DFT results

* tetragonal As2MgMn3 (P4/nmm): r²SCAN net magnetization 0.00 μB/atom
* delafossite CoCuO2: GGA-PBE net magnetization 0.00 μB/atom
* RbLiMoO4 (I-4): r²SCAN net magnetization 0.00 μB/atom
* cubic cesium silver iron chloride: r²SCAN+rVV10 net magnetization 0.00 μB/atom
* tetragonal lithium magnesium orthosilicate (I-42m): r²SCAN average volume per atom 10.1 Å^3/atom [expt.: Li2MgSiO4 (P21/c): volume 10.51 Å³/atom (diffraction)]
* rhombohedral CdMgO6Pb2 (R3): AFQMC on cohesion (against r²SCAN) AFQMC correction to the cohesive energy 0.12 eV/atom
* cubic Co8Fe14ZnZr6 (F-43m): r²SCAN average volume per atom 13.8 Å^3/atom
* orthorhombic BiIrSe (Pmn2_1): r²SCAN average volume per atom 22.2 Å^3/atom
* tetragonal Bi2BrErO4 (P4/mmm): GGA-PBE formation energy -1.99 eV/atom
* KYP2S6 (P21): r²SCAN density ρ 2.64 g cm⁻³, decomposition energy (negative if stable) -11 meV/atom, cohesive energy 4.08 eV/atom
* MnZnGe (P4/nmm): r²SCAN (remark: the magnetic order is undecided) highest magnetic moment on any atom 3.40 Bohr magnetons, magnetization 0.80 T, absolute DOS spin polarization at E_F 7 %, energetic preference for ferromagnetism over the lowest-lying alternative ordering 0.0 meV per magnetic atom
* monoclinic ordered Ta0.75Nb0.25O2 (C2): r²SCAN average volume per atom 11.5 Å^3/atom
* monoclinic Cr7Fe2In2S16 (Pm): r²SCAN formation energy -0.91 eV/atom
* tetragonal Hf2InZr2 (I4/mmm): r²SCAN formation energy -0.15 eV/atom
* hexagonal Ga2Pr (P6/mmm): GGA-PBE formation energy -0.69 eV/atom [expt.: formation enthalpy -207.9 kJ/mol (high-temperature direct synthesis calorimetry)]
* rhombohedral BiI2Sn (R-3m): r²SCAN+rVV10 density ρ 6.06 g cm⁻³, cohesive energy 2.59 eV/atom